Calculated properties

tetragonal ZnLiSiPN4 in I-4, tetragonal; r²SCAN; formation energy: -0.96 eV per atom
monoclinic NiPb15S32 in C2, monoclinic; HSE; formation energy: -0.31 eV per atom
BiSiTe3 in R-3; r2SCAN+rVV10; formation energy: -0.22 eV per atom
orthorhombic AlYC in Cmcm, orthorhombic; r²SCAN; formation energy: -0.33 eV per atom
tetragonal Sr6Ge2V3O16 in I4/mmm, tetragonal; r²SCAN; formation energy: -2.83 eV per atom
tetragonal GaReSi in I4mm, tetragonal; r²SCAN; formation energy: -0.27 eV per atom
orthorhombic K2S in Amm2, orthorhombic; r2SCAN+rVV10; formation energy: -1.26 eV per atom; vs lab value: K2S (Fm-3m): formation enthalpy -376.56 kJ/mol (single crystal, 298 K)
rhombohedral Zr3N2 in R-3c, rhombohedral; r²SCAN; formation energy: -1.58 eV per atom
tetragonal Au2Nb3 in I4/mmm, tetragonal; optB86b-vdW; formation energy: -0.18 eV per atom
trigonal MnBi10Te7 in P3m1, trigonal; r2SCAN+rVV10; formation energy: -0.20 eV per atom
Ta7CuC8 in Fm-3m; r²SCAN; formation energy: -0.40 eV per atom
monoclinic Mg26AgSe26At in Cm, monoclinic; HSEsol; formation energy: -1.34 eV per atom
tetragonal AlGaCuLiS4 in I-4, tetragonal; r²SCAN; formation energy: -1.08 eV per atom
chalcopyrite BeSiSb2 in I-42d, tetragonal; HSE06+D3; formation energy: 0.06 eV per atom
tetragonal TiHf3O8 in I-42m, tetragonal; r²SCAN; formation energy: -3.65 eV per atom
Y4Hf5N10 in C2/m; r²SCAN; formation energy: -1.90 eV per atom
CuMg31Ti7NbN32 in P1; r2SCANh; formation energy: -1.14 eV per atom
monoclinic Sc7Lu2Rb3Te12 in C2/m, monoclinic; GGA-PBEsol; formation energy: -1.24 eV per atom
trigonal In3Ni in P-3m1, trigonal; r²SCAN; formation energy: -0.14 eV per atom
SnMo2O8 in P-3m1; HSE; formation energy: -1.83 eV per atom
tetragonal Mg3BaGeN4 in I4/m, tetragonal; r²SCAN; formation energy: -0.86 eV per atom
Sr16CrTe15O64 in P2; r²SCAN; formation energy: -2.01 eV per atom
tetragonal InLa5Se4 in I4/m, tetragonal; r2SCAN+rVV10; formation energy: -1.93 eV per atom
hexagonal Ho2AcO9H9 in P6_3/m, hexagonal; HSE; formation energy: -2.01 eV per atom
orthorhombic Y5Ge4Te in Pmmn, orthorhombic; r²SCAN; formation energy: -1.09 eV per atom
cubic Mg23Ba6 in Fm-3m, cubic; GGA-PBEsol; formation energy: -0.09 eV per atom
orthorhombic InO2H in Pmn2_1, orthorhombic; HSE06+D3; formation energy: -1.50 eV per atom
zinc-blende GeSi; r²SCAN; formation energy: 0.01 eV per atom
Sc5AsSe4 in Immm; r²SCAN; formation energy: -1.79 eV per atom
rhombohedral In2Se2S in R-3m, rhombohedral; r2SCAN+rVV10; formation energy: -0.67 eV per atom
hexagonal PbCa2F6 in P-6, hexagonal; r²SCAN; formation energy: -3.64 eV per atom
natroxalate (Na2C2O4); r2SCAN+rVV10; formation energy: -1.68 eV per atom; vs lab value: formation enthalpy -1323 kJ/mol (powder, 298.15 K, solution calorimetry)